Computed values

rVV10 run on monoclinic NiPS4 [C2/m], sheet, 2 ML finished: theoretical band gap Eg = 0.00 eV
HSE06@PBE run on hexagonal CdTe (11-20), 11.7 Å slab finished: theoretical band gap Eg = 2.04 eV; vs lab value: CdTe (wurtzite, P63mc): band gap 1.53 eV (nanostructure, micro-photoluminescence)
DFT (PBE) run on Fe2P-type Pd2Si (10-10), 5.7 Å slab finished: theoretical band gap Eg = 0.00 eV; vs lab value: bulk Pd2Si (P-62m): band gap 0 eV (a metal, no gap)
HSE06@PBE run on cubic HfCs2Cl6 (1 1 1) [Fm-3m], 5.9 Å slab finished: theoretical band gap Eg = 5.93 eV; vs lab value: bulk HfCs2Cl6 (Fm-3m): optical gap 5.6 eV (powder, photoluminescence excitation maximum of the intrinsic 375 nm emission)
r2SCAN meta-GGA run on zinc-blende GaAs finished: theoretical band gap Eg = 0.84 eV; vs lab value: band gap 1.4 eV (cubic, 298 K)
DFT (PBE) run on rhombohedral SnPbSSe [R3m] (remark: doubtful: the gap is so narrow that the bands may be crossed or inverted) finished: theoretical band gap Eg = 0.12 eV
PBE+U run on ScCl3, sheet finished: theoretical band gap Eg = 3.91 eV
HSE06@PBE run on orthorhombic MgGeN2 [Pna21], (100) surface, 8.2 Å film finished: theoretical band gap Eg = 2.61 eV; vs lab value: MgGeN2 (Pna21): band gap 4.28 eV (film, optical transmittance)
PBE0@PBE run on orthorhombic ZnBe3O4 (0 1 0) [Amm2], 6.8 Å slab finished: theoretical band gap Eg = 2.85 eV
HSE06 hybrid DFT run on tetragonal CuCl [P4_2/ncm], sheet, 2 ML finished: theoretical band gap Eg = 3.87 eV; vs lab value: bulk CuCl (F-43m): band gap 3.35 eV (bulk)
mBJ run on Sc4AlGaN6 [Cm] finished: theoretical band gap Eg = 1.93 eV
DFT (PBEsol) run on 3C-GaP (1 1 0), 3.8 Å slab finished: theoretical band gap Eg = 1.75 eV; vs lab value: bulk GaP (zincblende, F-43m): band gap 2.25 eV (indirect)
DFT-LDA run on rhombohedral IrRuSi4 (11-20) [R-3m], 3.8 Å slab finished: theoretical band gap Eg = 0.00 eV
DFT (PBE) run on PdNi [R-3m], (10-11) surface, 9.3 Å film finished: theoretical band gap Eg = 0.00 eV
r2SCAN meta-GGA run on zinc-blende SiGe [F-43m], (110) surface, 7.8 Å film, hydrogen-capped finished: theoretical band gap Eg = 1.48 eV; vs lab value: Si0.5Ge0.5 (alloy, amorphous): optical gap 1.43 eV (film, hydrogenated a-Si,Ge:H, about 50 at.% Ge, magnetron sputtered, Tauc plot)
HSE03 run on cubic Ga3AlP4 [P-43m] finished: theoretical band gap Eg = 2.09 eV
DFT-LDA run on orthorhombic MoWS4 [Pmma] finished: theoretical band gap Eg = 0.69 eV; vs lab value: MoWS4 (alloy, P63/mmc): band gap 1.4 eV (photoluminescence at ambient conditions)
optB88-vdW run on WMoTe4 [Pmma], sheet, 2 layers finished: theoretical band gap Eg = 0.98 eV
rev-vdW-DF2 run on trigonal InSc2N3 (10-10) [P-3m1], 5.6 Å slab finished: theoretical band gap Eg = 0.36 eV
HSEsol run on orthorhombic AlGa3InAs5 (0 1 0) [Imm2], 8.1 Å slab finished: theoretical band gap Eg = 1.54 eV
HSE06@PBE run on SnSb2Te4, sheet finished: theoretical band gap Eg = 0.85 eV
r²SCAN+rVV10 run on monoclinic TiZrHf2S8 [P2/m], sheet, 1-layer finished: theoretical band gap Eg = 0.96 eV
DFT (PBEsol) run on trigonal AlSc2N3 (10-10) [P-3m1], 10.7 Å slab finished: theoretical band gap Eg = 0.95 eV
DFT (PBE) run on L12 TaCo3 [Pm-3m], (111) surface, 10.5 Å film finished: theoretical band gap Eg = 0.00 eV
revPBE run on alpha-PbO2-type GeO2 finished: theoretical band gap Eg = 1.54 eV; vs lab value: GeO2 (rutile, P42/mnm): band gap 4.68 eV
PW91 run on NaMo3Se3 [P63/m], (0001) surface, 11.2 Å film finished: theoretical band gap Eg = 0.00 eV
DFT (PBE) run on orthorhombic AlPtLa2Si2 (1 0 0) [Imm2], 4.3 Å slab finished: theoretical band gap Eg = 0.00 eV
PBE+D3(BJ) run on rhombohedral BiSbSeTe2 [R3m], sheet, 3 ML finished: theoretical band gap Eg = 0.29 eV
PBE0@PBE run on monoclinic Sn2SSe [P2_1/m], sheet, 2 ML finished: theoretical band gap Eg = 1.67 eV
DFT-LDA run on monoclinic HgZnCd4Te6 [Pm] finished: theoretical band gap Eg = 0.21 eV
WC run on Hf2N2O [I4/mmm], (101) surface, 11.2 Å film finished: theoretical band gap Eg = 2.17 eV
HSE06 hybrid DFT run on Ga3AlN4 [C2/m], (010) surface, 7.5 Å film (remark: doubtful: the step to a band edge, which was taken from another method's bands, may not hold here) finished: theoretical band gap Eg = 0.59 eV; vs lab value: Al0.25Ga0.75N (alloy, amorphous): optical gap 4.1 eV (film, from transmission cutoff near 300 nm, UV-visible transmission)